LaScNb$_2$O$_8$ (I-4) by HSE06 → length of lattice vector a 5.203 Å, c-axis lattice parameter 11.04 Å, theoretical density 5.529 g/cm3, nearest-neighbor distance averaged over all atoms 1.943 Å
Ca$_2$CdTe$_3$ (P-3m1), on the lattice of Ca2MgTe3 by r2SCAN+D4 → lowest optical-branch frequency at the BZ center (negative for an imaginary mode) 60.15 cm-1, relative permittivity ε$_r$ (electronic contribution, averaged over directions) 7.354, static refractive index n(0) averaged over directions 2.712, refractive index difference n$_e$ − n$_o$ -0.039
NbNiCu (I4mm) by HSE06 (remark: doubtful: the k-mesh, or the interpolation on it, may be too coarse) → DOS within ~0.2 eV of E$_F$ 0.153 states/eV per atom, avg. Fermi velocity v$_F$ 2.917 10⁵ m/s
Ga$_5$As$_4$Sb (I-4m2) by WC (remark: doubtful: it includes the strain energy of another functional's geometry) → ΔE$_f$ -0.27 eV atom⁻¹
Ba$_3$CaFeRuO$_9$ (P3m1) by SCAN (remark: doubtful: it includes the strain energy of another functional's geometry) → ΔE$_f$ -2.44 eV atom⁻¹
Hf$_2$TiSe$_3$Te$_3$ (P3m1), at 1.5 GPa by HSE06+D3(BJ) → calculated band gap E$_g$ 0.00 eV
MgYCu$_4$ (F-43m) by PET-OMat-S (machine-learned potential) (remark: without LO-TO splitting) → ω$_{max}$(Γ) 257 cm-1
Pb$_3$SnS$_4$ (R-3m), at 4 GPa by HSE06 → calculated band gap E$_g$ 0.22 eV
NaBaTeF (P4/nmm) by r²SCAN (remark: doubtful) → electron effective mass 0.95 mₑ
PdRhCo$_3$ (Cmmm) by PBEsol → mean atomic volume 12.0 Å^3/atom
Fe6Al3VSi2 (Cmmm) by r²SCAN → average distance d$_{avg}$ from V to the 8 nearest atoms 2.402 Å
TiNb$_2$TaC$_4$ (Pmm2) by r²SCAN → ΔE$_f$ -0.83 eV atom⁻¹
Ti$_2$Rh$_2$AsP (P-4m2) by PBEsol → lowest optical-branch frequency at the BZ center (negative for an imaginary mode) 146.4 cm-1
SnGe$_4$Pb (Imm2), at 3 GPa by HISS → calculated band gap E$_g$ 0.00 eV
Be$_4$Se$_3$O (P-43m), +2% uniaxial strain along [110] by SOGGA11-X → calculated direct gap E$_g$,dir 4.438 eV
LaZn$_3$ (Pmmn) by HSE12s → DOS within ~0.2 eV of E$_F$ 0.622 states/eV per atom
AgAlS$_2$ (silver thioaluminate) (P3m1), -2.4% biaxial strain in the (11-20) plane by HSE06 → mean atomic volume 17.9 Å^3/atom [experiment: unstrained AgAlS2 (P3m1): volume = 18.14 Å³/atom (diffraction)]
NbRhCu (I4mm) by r²SCAN → ΔE$_f$ -0.25 eV atom⁻¹
CsPbInCl6 (P312), -2.4% uniaxial strain along [11-20], other dimensions held by MS1 → ΔE vs. the undeformed cell 2.129 meV/atom, axial stress under uniaxial loading (tensile positive) -0.581 GPa
Ag$_2$ZnSiS$_2$Se$_2$ (Fmm2) by TASK → orientationally averaged effective hole mass (harmonic average) 0.796 mₑ
Cs$_2$KRbPt$_2$C$_4$ (Cm) by HSE12+SOC (remark: doubtful) → electron effective mass 0.41 mₑ
AgCaSbO$_4$ (I-4) by PBEsol → elastic stiffness coefficient c$_{13}$ 41.93 GPa, elastic stiffness coefficient c$_{33}$ 36.54 GPa, elastic stiffness coefficient c$_{44}$ 5.64 GPa, Poisson's ratio (Hill) 0.454, polycrystalline longitudinal elastic wave velocity v$_l$ 3.236 km/s, isotropic aggregate V$_S$ 0.938 km/s
AlSe (aluminium monoselenide) (R3m) by PBEsol+D3(BJ) → ΔE$_f$ -0.60 eV atom⁻¹
CaPtSe$_6$ (P-1) by r²SCAN → Debye temperature derived from elastic moduli 144.6 K